DFT results

Ta₂InAl [I4̄m2] by DFT (PBEsol) → elastic stiffness c13 103.8 GPa, elastic stiffness c33 270.8 GPa, elastic stiffness c44 71.10 GPa, free-carrier plasma energy averaged over all directions 4.275 eV, free-carrier plasma energy in the ab plane 3.494 eV, c-axis Drude plasma frequency 5.516 eV
ZnRh₂NiC [P4/mmm] by DFT (PBEsol) → elastic stiffness c33 394.1 GPa, elastic stiffness c44 71.08 GPa, Poisson's ratio from the Hill-averaged bulk and shear moduli 0.317, polycrystalline longitudinal sound velocity 6.230 km/s, isotropic aggregate V_S 3.226 km/s, θ_D from elastic constants 472.1 K
Co₂C [Pnnm] by MS-B86bl → average volume per atom 8.9 Å3/atom; vs expt.: volume = 9.38 Å³/atom (diffraction)
SrCaPt3Zn [R3m], -1.5% uniaxial strain along [1-100] by hybrid DFT (HSE06) → calculated electronic band gap 0.00 eV
InGa₃PBi₃ [Pmm2] by PET-OMat-S (machine-learned potential) (remark: without LO-TO splitting) → ω_max(Γ) 259 cm-1
TeSe₂ [C2/m], -4.5% equibiaxial strain in (100) by rev-vdW-DF2 (remark: doubtful: the result may have an error that comes from the set-up or the analysis) → out-of-plane strain normal to (100) 2.771 %
GdScCu₂O₂Te₂ [P4mm] by DFT (r2SCAN) → heat of formation -1.90 eV atom⁻¹
RhAsSe [P2₁3], +0.75% equibiaxial strain in (111) by DFT (PBEsol) → lowest q = 0 optical phonon frequency ν_opt (minus sign if imaginary) 122.1 cm-1, mean electronic dielectric constant ε_∞ 21.39, polarization-averaged long-wavelength refractive index 4.625
Ca₃N₂ [P6₃/mmc] by PET-OMAD-S (machine-learned potential) (remark: without LO-TO splitting) → ω_max(Γ) 507 cm-1
Mg₄IrAgGe₂ [P6̄m2] by optB88-vdW → density of states within about 0.2 eV of the Fermi energy 0.263 states/eV per atom
Cu3Au-type PtCu₃ by DFT (LDA) → calculated electronic band gap 0.00 eV; vs expt.: band gap = 0 eV (ordered L1_2, metallic, no gap)
B3 AlP, +1% equibiaxial strain in (110) by DFT (r2SCAN) → average volume per atom 20.8 Å3/atom
BaMg4O5 [C2/m] by PET-OMAD-S (machine-learned potential) (remark: without LO-TO splitting) → ω_max(Γ) 641 cm-1
CaMgSn₂O₆ [Imm2] by r2SCAN+D3(BJ) → lowest q = 0 optical phonon frequency ν_opt (minus sign if imaginary) 76.20 cm-1, mean electronic dielectric constant ε_∞ 3.840, polarization-averaged long-wavelength refractive index 1.960
MgScNi₄ [F4̄3m] by rMS-RPBEl → density of states within about 0.2 eV of the Fermi energy 0.737 states/eV per atom
RbVI₃ [P6₃/mmc], with the lattice vectors of CsVI₃ by DFT (PBEsol) → calculated electronic band gap 0.34 eV